Formula, Space group, System, Theory, Remark, Result, measured
Li3Ag, Fm-3m, +0.8% biaxial strain in the (001) plane, r2SCAN meta-GGA, -, density of states within about 0.2 eV of the Fermi energy 0.342 states/eV per atom; Fermi-surface average of vF 8.294 10⁵ m/s; energy relative to the unstrained structure 0.096 meV per atom; mean in-plane stress σ∥ (positive = tensile) 0.103 GPa, -
Li₂NaH₃, "P3̄m1, #164", -2% uniaxial strain along [11-20], DFT (PBEsol), -, energy relative to the unstrained structure 0.883 meV per atom; longitudinal stress in uniaxial tension (+) or compression (−) -1.457 GPa, -
SrPbF4, R-3m, -, DFT (PBEsol), -, conduction-band effective mass 0.61 m_e, -
ordered Sn₀.₃₇₅Ge₀.₆₂₅, "P3m1, #156", "+1% biaxial strain in the (0001) plane, other dimensions held", DFT (PBEsol), -, calculated electronic band gap 0.0 eV, -
AlInO₃, "R3m, #160", -, MACE-MPA-0 (machine-learned potential), -, V/N 11 A^3/atom, -
BAlN₂, "Cm, #8", -, DFT (PBE), doubtful: it includes the strain energy of another functional's geometry, formation energy per atom -1.0 eV per atom, -
tetragonal lead titanate, -, -1.6% uniaxial strain along [110], PET-OMat-S+D3(BJ) (machine-learned potential), -, V/N 13 A^3/atom, "unstrained PbTiO3 (P4mm): volume 12.66 Å³/atom (90 K, diffraction)"
ordered W₀.₅Mo₀.₅N, "P3m1, #156", -, AM05, -, density of states within about 0.2 eV of the Fermi energy 0.638 states/eV per atom; modulus of rigidity (Hill average) 74.22 GPa; VRH-averaged elastic modulus E 205.9 GPa; c11 370.1 GPa; c12 209.0 GPa; c13 257.1 GPa, -
Sn₂Ni₂Cu₃Ag, "Pm, #6", +2% biaxial strain in the (001) plane, DFT (PBEsol), -, V/N 14 A^3/atom, -
YMgKN₂, "P4̄m2, #115", at 3 GPa, WC, -, conduction-band effective mass 0.33 m_e, -
SiC3, R3m, +1.5% biaxial strain in the (0001) plane, GFN1-xTB (tight binding), -, calculated direct band gap 2.967 eV, -
AlRuCe₂O₆, "P4/mmm, #123", -, DFT-LDA, -, magnetic moment 0.1 μB/atom, -
Cd₃Ni₄Ge₃, "P2/m, #10", at 5 GPa, DFT (PBEsol), -, cell length a 5.044 Å; unit-cell parameter b 3.991 Å; unit-cell parameter c 7.338 Å; volumetric mass density 8.881 g/cc; mean nearest-neighbour distance 2.410 Å; min. Cd–1NN distance 2.540 Å, -
Ruddlesden-Popper ZrSr₂O₄, "I4/mmm, #139", -, DFT (PBEsol), without LO-TO splitting, highest optical phonon frequency at Γ 599 cm⁻¹, -
ordered Cd₁.₅Mg₁.₅P₂, "P4̄2m, #111", -, DFT (PBE), doubtful, hole effective mass mh* harmonically averaged over directions 0.147 m_e, -
Hg₃Li, "P6₃/mmc, #194", +3.6% biaxial strain in the (0001) plane, DFT (PBEsol), -, density of states within about 0.2 eV of the Fermi energy 0.294 states/eV per atom; mean in-plane stress σ∥ (positive = tensile) 1.398 GPa, -